Computed values

formula	space group	case	theory	remark	theoretical VBM–CBM gap [eV]	experiment
TlAlMo2O8	P-3m1	-	HSE	-	5.25	-
HfPd2Au	I4/mmm, tetragonal	-	GGA-PBEsol	-	0.00	-
HfZrPtSe3STe2	Cm, monoclinic	-	BEEF-vdW	-	0.19	-
MnCoNi4	Pmmm	-	r²SCAN	-	0.00	-
FrCsKLaI6	F-43m, cubic	-	HSE	-	4.45	-
Sr2La2Ag2Se3S3	Cm, monoclinic	-	HSE	-	2.11	-
Cu3Ti-type Cu3Sn	-	-	HSE	-	0.00	Cu3Sn (Cmcm): band gap 0 eV (metallic, no gap)
rhombohedral LaGaO3	R-3c	+3.6% uniaxial strain along [1-100], other dimensions held	HSE	-	4.97	unstrained LaGaO3 (Pnma): band gap 4.4 eV
Cu3TaS3Se	R3m, rhombohedral	in the unit cell of Cu3VS3Se	HSE	-	2.72	-
AuCuGa2Te2Se2	C2	-	HSE	-	0.44	-
Lu3N2	P-3m1	-	optB88-vdW	-	0.00	-
SiSSe	Cc, monoclinic	-	HSE12s	-	3.75	-
Ba2SrMn2O8	R-3m, rhombohedral	-	r²SCAN+rVV10	-	1.70	-
Ag8Al	I4/mmm, tetragonal	(110) plane strained biaxially by -1.5%	HISS	-	0.00	-
HfMo2Si2C5	P3m1, trigonal	-	r²SCAN+SOC	-	0.00	-
MgMoNi2C	P4/mmm, tetragonal	in the unit cell of MgFeNi2C	PBEsol+SOC	-	0.00	-
RbKNa2Se2	P4mm, tetragonal	-	optB88-vdW	-	1.95	-
TaMoIr2	Pmmm, orthorhombic	-	LDA	-	0.00	-
Sn4Se7S	R3m, rhombohedral	-	r²SCAN+rVV10	-	0.58	-
MgZrPdAl	F-43m	on the lattice of MgZrPdZn	HSEsol+SOC	-	0.00	-
zinc-blende GaSb	F-43m	+2% biaxial strain in the (001) plane, other dimensions held	HSE	-	0.40	unstrained GaSb (cubic, F-43m): band gap 0.7 eV (300 K)
KAgCaSeS	P-1, triclinic	-	HSE	-	3.37	-
wurtzite cadmium sulfide	P63mc, hexagonal	under uniaxial strain of +3% in the [0001] direction	PBEsol+D3(BJ)	-	0.92	unstrained CdS (P63mc): band gap 2.42 eV (bulk)
ScInAl2N4	P2/m, monoclinic	-	DD-r²SCANH	-	3.21	-
Ta4C	I41/amd, tetragonal	in the unit cell of V4C	HSE	-	0.00	-
TiAs2O6H2	P-3, trigonal	-	GW (G₀W₀@PBEsol)	-	4.78	-
MgZn3S2Se2	R3m, rhombohedral	-	GW (G₀W₀@r²SCAN)	-	2.93	-
Mo2Ti3Mn	R-3m, rhombohedral	-	HSE	-	0.00	-
KNaO6At2	R3, rhombohedral	-	r²SCAN	doubtful: two programs disagree under PBEsol	2.00	-
BiTeS	C2/m, monoclinic	ε = +3.6% along [010], all other strain components zero	GGA-PBEsol	-	0.00	-
Cr2AlB2	Cmmm, orthorhombic	-	HSE	-	0.00	-
rock-salt BaO	Fm-3m	-	TPSS	-	2.10	band gap 4.2 eV (single crystal)